1. CuGe2As3 in #9, (100)-oriented surface: r2SCAN+rVV10 surface energy 0.89 J/m2
2. BeCdSi2As4 in I-4: r2SCAN, harmonic lowest optical phonon at Γ (negative if imaginary) by r2SCAN 78 cm⁻¹, highest phonon at Γ without the LO shift by r2SCAN 472 cm⁻¹, lowest phonon among the waves that double the cell (negative if imaginary) by r2SCAN 56 cm⁻¹, most imaginary phonon (negative, or 0 if there is none) by r2SCAN 0 cm⁻¹, top of the phonon spectrum by r2SCAN 478 cm⁻¹, mean phonon frequency by r2SCAN 242 cm⁻¹
3. BaCa7Ge16O40 in #5: HSE volume 11.6 Å³/atom
4. CuAu4 in #166, (01-18)-oriented surface: r²SCAN surface energy 0.97 J/m2; vs measured: Cu0.2Au0.8 (alloy): mean surface energy 1.14 J/m² (1123 K)
5. Mg2PN3 in Cmc21: an optimally tuned hybrid calculated band gap 5.99 eV; vs measured: band gap 5.3 eV (powder, N K-edge X-ray emission and absorption spectroscopy)
6. wurtzite-derived Zn2PN3, (100)-oriented surface: r²SCAN ionization energy 5.32 eV
7. Ca16Bi31SbO64 in Cm: HSE calculated band gap 2.74 eV
8. SrBi2O6 in #162: DD-RSH-CAM with spin-orbit coupling calculated band gap 4.07 eV; vs measured: optical gap 2.0 eV (diffuse reflectance)
9. Sr16SnV7O32 in P-1: r2SCAN+U density 5.27 g/cm³, energy above competing phases 12 meV/atom
10. full-Heusler Co2ZrSi: r²SCAN bulk modulus 193 GPa
11. AgIn3Sb2Te2 in #115: HSE calculated least direct gap 0.45 eV
12. LiCoN in #51: r²SCAN volume 10.7 Å³/atom
13. Ti6ZnSb in #187, (30-31)-oriented surface: r²SCAN surface energy 1.65 J/m2
14. YAsO3 in #11: G0W0 from r2SCAN, before the exciton calculated band gap by G0W0, before the exciton 4.47 eV
15. Ni8Pd3As4 in #225, He interstitial (He_i): r²SCAN volume that one added He atom takes up 9.1 Å³, change of the cell's net moment with one He atom added 0.00 μB
16. InGaAl2O6 in #15: r²SCAN volume 11.6 Å³/atom